Calculated properties

| crystal | symmetry | case | method | volume [Å³/atom] | experiment |
|---|---|---|---|---|---|
| NdRh₂As₂ | P4/nmm | - | r²SCAN | 18.1 | - |
| SrNiO₃ | I4/mcm | spin polarisation off | r²SCAN | 10.9 | - |
| PtIn | P6/mmm | - | r²SCAN | 20.5 | - |
| Li2Mg(CO3)2 | R-3 | - | r²SCAN | 9.1 | - |
| NaFeO₂·H₂O | P2₁2₁2₁ | - | r2SCAN+rVV10 | 9.9 | - |
| BaEr₃O₄N | Cmc2₁ | - | PBE | 15.4 | - |
| ZrNi3 | R-3m | - | PBE | 13.2 | ZrNi3 (P63/mmc): volume 13.27 Å³/atom (diffraction) |
| AgCuF₆ | R-3 | - | r2SCAN+rVV10 | 11.5 | - |
| Bi₃O₄Cl | C2/c | - | r2SCAN+rVV10 | 18.5 | volume 18.66 Å³/atom (293 K, diffraction) |
| ZnMnF4 | I41md | - | r2SCAN+U+rVV10 | 12.2 | - |
| NaLaSe₂ | R-3m | - | r2SCAN+rVV10 | 28.0 | - |
| K₃P | P6₃cm | - | HSEsol | 33.9 | - |
| rocksalt SrTe | Fm-3m | - | HSE06 | 37.6 | - |
| CaFe₂O₄ | C222₁ | - | PBE | 15.7 | - |
| stibnite Sb₂S₃ | Pnma | - | r2SCAN+D4 | 24.9 | volume 24.30 Å³/atom (diffraction) |
| SmRu₂Si₂ | I4/mmm | - | PBE | 17.1 | - |